First-principles data

In experiments on ScFe4P2 (P42/mnm), a = 6.962, c = 3.622 Å (Fe4ZrSi2 type).
Q: What does DFT (PBE) give for ScFe4P2 (space group P4_2/mnm, tetragonal)?
A: The a is 6.867 Å and the cell length c is 3.590 Å.

Q: What does DFT (r2SCAN) give for ordered Mg0.5Cd0.5Te (space group P3m1, trigonal)?
A: The volume per atom is 34.5 Å^3/atom.

Q: What does DFT (LDA) give for Sn2GeSiO8 (space group Cmmm, orthorhombic)?
A: The harmonic mean of the directional hole effective masses is 1.365 m₀.

Q: What does DFT (PBEsol) give for Ti3NbN4 (space group Cmmm, orthorhombic) (lattice parameters set to Zr3NbN4 values)?
A: The mean nearest-neighbour (NN) spacing is 2.242 Å and the average Ti-site bond length (6 nearest neighbors) is 2.246 Å.

Task: estimate the GW (G0W0 from PBE) result for PbTiO3 (space group R3m, rhombohedral) (+2% [0001] uniaxial strain).
Answer: theoretical band gap 3.75 eV

Task: estimate the DFT (PBE) result for LaBiAl2O6 (space group P-3m1, trigonal).
Answer: volume per atom 13.5 Å^3/atom

Q: What does vdW-DF-C09 give for ordered Sc0.6In0.4N (space group R-3m, rhombohedral) (-1% [0001] uniaxial strain)?
A: The theoretical direct gap Eg,dir is 1.244 eV.

In experiments on MgGeO3 (C2/c), the volume is 10.88 Å³/atom (293 K, diffraction).
Q: What does PET-OMat-S+D3(BJ) (machine-learned potential) give for MgGeO3 (space group Cm, monoclinic)?
A: The volume per atom is 10.9 Å^3/atom.